## Sr2CaPt3Si6 [C2/m]
HSE06 results
N(E) within ~0.4 eV of EF: 0.239 states/eV per atom

## orthorhombic Y₂SeSCl₂ [Pmm2]
LDA results
remark: doubtful: it includes the strain energy of another functional's geometry
enthalpy of mixing ΔH_mix from the Pmmn end members YSCl and YSeCl: 9.735 meV per atom

## BaSrY2Se6 [Cm]
r2SCAN results
remark: without LO-TO splitting
highest phonon wavenumber at q = 0 (without LO–TO splitting): 225 cm^-1

## cubic ordered CdTe₀.₂₅Se₀.₇₅ [P4̄3m]
SCAN results
remark: doubtful: it includes the strain energy of another functional's geometry
enthalpy of mixing ΔH_mix from the F4̄3m end members CdTe and CdSe: 11.24 meV per atom

## trigonal Ta₄Nb₂C₃ [P31m]
TM results
formation enthalpy: -0.66 eV per atom

## cubic Be₂Zn [Fd3̄m]
N12 results
lowest optical phonon frequency at Γ (imaginary shown as negative): 239.4 cm^-1

## SrSc2S4 [I422], on the lattice of SrAl2S4
EV93 results
calculated minimum direct energy gap: 1.703 eV

## h-BN [P63/mmc], +4.5% shear strain between [1-100] and [0001]
r2SCAN+rVV10 results
average nearest-neighbor distance: 1.444 Å
minimum first-shell coordination distance d_min of B: 1.444 Å
longest B bond length in the first coordination shell: 1.444 Å

## tetragonal Ba₂TeO [P4/mmm]
HSE06 results
calculated VBM–CBM gap: 2.01 eV
lab value: Ba2TeO (P4/nmm): optical gap 3.0 eV (approximate value)

## kesterite CZGS, ε_biax = +1% in the (100) plane
optB88-vdW+U results
calculated VBM–CBM gap: 1.22 eV
lab value: unstrained Cu2ZnGeS4 (I-4): band gap 2.25 eV (single crystal, spectroscopic ellipsometry at room temperature)

## rhombohedral AuAlS₂ [R3̄m]
r2SCAN+D3(BJ) results
CBM effective mass: 0.32 m0

## monoclinic Mn₃BiI₃ [Pm]
PBEsol results
remark: not the ground state
formation enthalpy: 0.05 eV per atom